Calculations on the (201̄) face of BiIn₇Se₂₀ (Cm) with r2SCAN+rVV10 (remark: perhaps lowered by a distortion) yield a surface energy of 0.18 J m⁻².
With r²SCAN, we obtain for the (101) face of NaAcS₂ (I4₁/amd) a surface energy of 0.49 J m⁻².
Calculations on KLaSiO₄ (Pnma) with r²SCAN yield a density of 3.97 g/cc, an E_hull (compound itself excluded from the hull) of 52 meV per atom and an E_coh of 6.12 eV atom⁻¹.
Calculations on the (0001) face of Y₇ScIn₈Te₁₆ (R3̄m) with r²SCAN yield a surface energy of 0.14 J m⁻².
When BaAg2 (Imma) is measured, the volume is 28.16 Å³/atom (diffraction). With r²SCAN, we obtain for BaAg2 (P6/mmm) a volume of 29.8 Å³ per atom.
With r²SCAN, we obtain for Pb₇GaTi₈O₂₄ (P4mm) a formation enthalpy of -2.52 eV atom⁻¹.
With r2SCAN+rVV10, we obtain for Ho₃AsS₂ (Immm) a shear modulus of 61 GPa and a Young's modulus of 151 GPa.
Calculations on Nb₃Te₂ (I4/mmm) with vdW-DF3-opt2 yield an E_exf per unit area of 29.58 meV Å⁻².